Computed values

At the SevenNet-0 (machine-learned potential) level, Fe6SnGe2Si3 in P3m1 (+2.4% uniaxial strain along [0001]) shows a volume per atom of 14.1 Å3/atom.
According to GGA-PBEsol, VGe2Sb in R3m (-1.6% biaxial strain in the (0001) plane) has a volume per atom of 18.8 Å3/atom.
According to GGA-PBE, Tl2Ba2CuO6 in I4/mmm has a volume per atom of 16.5 Å3/atom. As measured, Tl2Ba2CuO6 (Cmce) has a volume of 15.87 Å³/atom (diffraction).
At the GGA-PBEsol level, antiperovskite Cr3GaN in Pm-3m (+2% biaxial strain in the (001) plane) shows a volume per atom of 11.1 Å3/atom.
At the PET-MAD-S 1.6 (machine-learned potential) level, Na4PtPdF12 in No. 166 shows a volume per atom of 13.2 Å3/atom.
At the GGA-PBEsol level, Na2CoMnO4 in I-4m2 shows a volume per atom of 9.7 Å3/atom.
According to GGA-PBE, Ge3Si2C in P3m1 (-1% biaxial strain in the (0001) plane) has a volume per atom of 18.6 Å3/atom.
According to GGA-PBEsol, Ga2CS in No. 160 (remark: doubtful) has a volume per atom of 15.9 Å3/atom.
At the PET-OMat-S (machine-learned potential) level, FeNiB2 in No. 26 shows a volume per atom of 7.9 Å3/atom.
At the PET-OMAD-S (machine-learned potential) level, CdZn5S3Te3 in P3m1 shows a volume per atom of 24.3 Å3/atom.
At the SevenNet-0 (machine-learned potential) level, Si4GeSn3 in No. 8 (-1.5% (001) biaxial strain) (remark: doubtful: it relaxed to a cell whose proportions differ from the given one's by over 8%) shows a volume per atom of 25.3 Å3/atom.
At the GGA-PBE level, Zn2SnSiO6 in No. 146 shows a volume per atom of 10.6 Å3/atom.
At the PET-OMAD-S (machine-learned potential) level, Cu2InAlTe4 in No. 82 (uniaxially strained by -2.4% along [110]) shows a volume per atom of 28.1 Å3/atom.
At the GGA-PBE level, PtAuSi2 in No. 11 shows a volume per atom of 17.1 Å3/atom.
According to PET-OMAD-S (machine-learned potential), CoCuAl2 in No. 67 (+1.5% (001) biaxial strain) has a volume per atom of 12.4 Å3/atom.
At the GGA-PBE level, hexagonal close-packed Al shows a volume per atom of 16.6 Å3/atom. When Al (Fm-3m) is measured, the volume is 16.41 Å³/atom (diffraction).